- zinc-blende CdTe in F-43m: r2SCANh electronic dielectric constant 7.06 [lab value: electronic permittivity 7.3]
- double perovskite NbGdBa2O6 in I4/m: DFT (LDA) electronic dielectric constant 5.08
- holmium orthoferrite (FeHoO3): B3LYP electronic dielectric constant 5.28
- B1 AgBr, r2SCAN-optimized structure: r2SCAN with independent particles and r2SCAN's gap electronic dielectric constant 5.36 [lab value: electronic permittivity 4.6 (table mostly at 300 K)]
- CdI2-type CoBr2: PBEsol+U (remark: on the crystal relaxed again in that) electronic dielectric constant 4.43
- orthorhombic I: DFT (PBEsol) electronic dielectric constant 16.8
- α-CsCl in Pm-3m: HSEsol electronic dielectric constant 2.79 [lab value: electronic permittivity 2.6]
- clausthalite (PbSe): revPBE electronic dielectric constant 18.5 [lab value: electronic permittivity 22.9 (low temperature)]
- rocksalt LiI: B3LYP electronic dielectric constant 3.64 [lab value: electronic permittivity 3.8 (tabulated)]
- NiTa2O6 in P42/mnm, on the r2SCAN+U structure: r2SCAN+U with independent particles and HSE06's gap electronic dielectric constant 4.78
- cubic In2CdS4: DFT (r2SCAN) electronic dielectric constant 6.31 [lab value: electronic permittivity 6.5]
- KTA (KTiO5As): DFT (LDA) electronic dielectric constant 3.86
- BaTi4O9 (barium titanium oxide) in Pmmn: RPBE electronic dielectric constant 5.57
- NaClO3 in P213, on the r2SCAN+rVV10 structure: DFT (r2SCAN) electronic dielectric constant 2.36 [lab value: electronic permittivity 2.26 (square of refractive index, labelled sodium D line)]
- wolframite-type MoMgO4, r2SCAN+rVV10 optimized structure: DFT (r2SCAN) electronic dielectric constant 4.51
- CaTa2O6 in Pnma, on the r2SCAN structure: r2SCAN with spin-orbit coupling, by independent particles and with the shift to HSE06's gap electronic dielectric constant 4.30
- altaite (PbTe), r2SCAN+rVV10 optimized structure: r2SCAN+rVV10 with independent particles and G0W0's gap electronic dielectric constant 21.3 [lab value: electronic permittivity 31.8]
- rutile MnF2: PBE+U electronic dielectric constant 2.41 [lab value: electronic permittivity 2.25 (rutile, single crystal, along c, infrared reflectivity)]
- diamond cubic Si in Fd-3m, r2SCAN+rVV10 optimized structure: DFT (r2SCAN) electronic dielectric constant 11.7 [lab value: electronic permittivity 11.7 (cubic)]
- Ba3MgTa2O9 (barium magnesium tantalum oxide) in P-3m1: r2SCANh electronic dielectric constant 4.09
- Cr2CoO4 spinel: PBEsol+U (remark: on the crystal relaxed again in that) electronic dielectric constant 5.95
- TbFeO3 in Pnma, on the r2SCAN+D3 structure: hybrid DFT (HSE06) (remark: on the structure from r²SCAN+D3) electronic dielectric constant 5.01 [lab value: electronic permittivity 4.79 (orthorhombic perovskite, single crystal, along b, 300 K, infrared reflectivity fit)]
- seligmannite (CuPbAsS3): RPBE electronic dielectric constant 8.16
- gamma-CuCl: BLYP electronic dielectric constant 5.08 [lab value: electronic permittivity 3.57 (zincblende)]